Computed values

| crystal | symmetry | method | K0 [GPa] | observed |
|---|---|---|---|---|
| GaAl2As2Sb | P3m1, #156 | LDA | 66 | - |
| CsKFe4As4 | Cmmm, #65 | MACE-MPA-0 (machine-learned potential) | 58 | - |
| In2AlAs2Sb | I-4m2, #119 | PET-MAD-S 1.6 (machine-learned potential) | 56 | - |
| PbCd2SSe2 | P-3m1 | PET-MAD-S 1.6 (machine-learned potential) | 63 | - |
| CdInAlO4 | R3m | MACE-MPA-0 (machine-learned potential) | 144 | - |
| AgLuS2 | R-3m, #166 | PET-MAD-S 1.6 (machine-learned potential) | 85 | - |
| Bi2TeO6 | R-3, #148 | MACE-MPA-0 (machine-learned potential) | 24 | - |
| CuO | P4_2/mmc, #131 | r2SCAN | 165 | - |
| Mg | Fm-3m, #225 | PBE | 36 | Mg (P63/mmc): bulk modulus 35.6 GPa (experimental value quoted from the AIP Handbook) |
| Cu | Fm-3m | PBEsol | 165 | bulk modulus 137.3 GPa (fcc, 300 K, resonant ultrasound spectroscopy) |
| Hg6SSe4Te | P3m1, #156 | MACE-MPA-0 (machine-learned potential) | 40 | - |
| zinc-blende SiGe | - | LDA | 86 | - |